Computed values

crystal  symmetry  case  theory  calculated band gap [eV]  expt.
C4 Hf1 Ta1 W2  C2/m  +1.6% biaxial strain in (001), no Poisson relaxation  OFR2  0.00  -
Cd1 Pb5 Se3 Te3  P3m1  (11-20) in-plane biaxial strain of -4.5%  B3LYP  1.11  -
ordered Hf0.25Zr0.75N  C2/m  [100] axis strained uniaxially by +1.5%  r²SCAN  0.00  -
Ba1 Pb4 Se5  Immm  -  HSE06  1.53  -
Cu6 Mn1 Mo1  P-6m2  with the lattice vectors of MoMnCo6  r²SCAN  0.00  -
MgTiCl6  R-3  -  r²SCAN  2.19  -
Cd1 Pb1 Rb2 Te4  P4_2/mcm  -  sX-LDA  0.00  -
C6H14AgN4O12  P-1  +2% biaxial strain in the (001) plane  LDA  0.00  -
Ni3AgCu2Al2  R3m  -  r2SCAN+rVV10  0.00  -
N1 V4  Pm-3m  (110) in-plane biaxial strain of +0.5%  HSE06  0.00  -
W3Mo4  Fmm2  -1.6% uniaxial strain along [001]  PBEsol+DMFT  0.00  -
N  R-3c  under 2 GPa pressure  RS-DDH  12.56  N2 (Pa-3): optical gap 8.5 eV (film, 6 K, VUV absorption)
C1 S2  Cmce  under 4 GPa pressure  HSE06+D3(BJ)  2.99  -
MoO3-II  -  -1.5% biaxial strain in (001), no Poisson relaxation  M06  3.91  unstrained MoO3 (α, orthorhombic): band gap 3.0 eV (bulk, approximate value)
Bi2 Ge3 Te6  R3m  under 4 GPa pressure  r2SCAN+rVV10  0.00  Bi2 Ge3 Te6 (R-3m) at ambient pressure: band gap 0.24 eV (0 K, intrinsic conductivity against temperature)
Ta2Co2AlAs  Fdd2  -  PBEsol  0.84  -